DFT results

MoSeTe (space group P3m1) | LDA | computed smallest valence-to-conduction band gap at the same k-point 0.731 eV
titanium dioxide (space group C2221) | HSEsol | computed smallest valence-to-conduction band gap at the same k-point 4.822 eV; vs observed: TiO2 (anatase, I41/amd): smallest direct gap 3.5 eV
Mg2SnSiN4 (space group I-4), -0.8% uniaxial strain along [001] | HSE06@PBE | computed smallest valence-to-conduction band gap at the same k-point 3.534 eV
Sc2AlGaO6 (space group R3) | GW (G0W0 from PBE) | computed smallest valence-to-conduction band gap at the same k-point 6.296 eV
GaAlSb2 (space group P3m1) | LDA | computed smallest valence-to-conduction band gap at the same k-point 0.216 eV
ScGa2AlO6 (space group R3), +1.2% shear strain between [11-20] and [1-100] | PBE | computed smallest valence-to-conduction band gap at the same k-point 3.903 eV
In4ClI3 (space group P3m1) | HSE06@PBE | computed smallest valence-to-conduction band gap at the same k-point 1.843 eV
HfSi2GeO8 (space group Cm) | HSE06@PBE | computed smallest valence-to-conduction band gap at the same k-point 5.513 eV
GaAlAsSb (space group I212121) | HSE06 | computed smallest valence-to-conduction band gap at the same k-point 1.503 eV
In2SeS (space group P3m1), at 3 GPa | PBE0@PBE | computed smallest valence-to-conduction band gap at the same k-point 1.983 eV
rock-salt lead telluride, +1% uniaxial strain along [001] | PBE | computed smallest valence-to-conduction band gap at the same k-point 0.843 eV; vs observed: unstrained PbTe (rocksalt, Fm-3m): smallest direct gap 0.32 eV (300 K)
Ge2Bi2Te5 (space group Cm) | PBEsol (remark: doubtful: the gap is so narrow that the bands may be crossed or inverted) | computed smallest valence-to-conduction band gap at the same k-point 0.210 eV
MgO (space group Fm-3m), at 3 GPa | PBE0@PBE | computed smallest valence-to-conduction band gap at the same k-point 7.503 eV; vs observed: MgO (Fm-3m) at ambient pressure: band gap 7.8 eV
In3Al3PAs5 (space group P3m1) | r²SCAN | computed smallest valence-to-conduction band gap at the same k-point 1.004 eV
In2GaAlN4 (space group P3m1) | HSE06@PBE | computed smallest valence-to-conduction band gap at the same k-point 1.383 eV
InAlO3 (space group P63/mmc) | PBE | computed smallest valence-to-conduction band gap at the same k-point 2.465 eV
ScAlN2 (space group P3m1) | r²SCAN | computed smallest valence-to-conduction band gap at the same k-point 3.610 eV
B1 potassium fluoride, at 4 GPa | GW (G0W0 from PBE) | computed smallest valence-to-conduction band gap at the same k-point 10.28 eV; vs observed: KF (rock-salt, Fm-3m) at ambient pressure: band gap 11.0 eV (approximate)
Ga2BAl3N6 (space group P31m), -1% biaxial strain in the (0001) plane | LDA | computed smallest valence-to-conduction band gap at the same k-point 3.543 eV
Zr3Si3N8 (space group R3), +2.4% biaxial strain in the (0001) plane | mBJ | computed smallest valence-to-conduction band gap at the same k-point 3.214 eV
CdZnSnO4 (space group Imma), +0.8% biaxial strain in the (010) plane | PBEsol | computed smallest valence-to-conduction band gap at the same k-point 0.401 eV
LiPF4 (space group P-43m) | rSCAN | computed smallest valence-to-conduction band gap at the same k-point 3.757 eV
SiO2 (space group P6222), at 5 GPa | HSE06@PBE | computed smallest valence-to-conduction band gap at the same k-point 7.680 eV; vs observed: SiO2 (P42/mnm) at ambient pressure: optical gap 8.75 eV (single crystal, 290 K, optical absorption threshold)
SiGe (space group Pm) | HSE06@PBE | computed smallest valence-to-conduction band gap at the same k-point 1.094 eV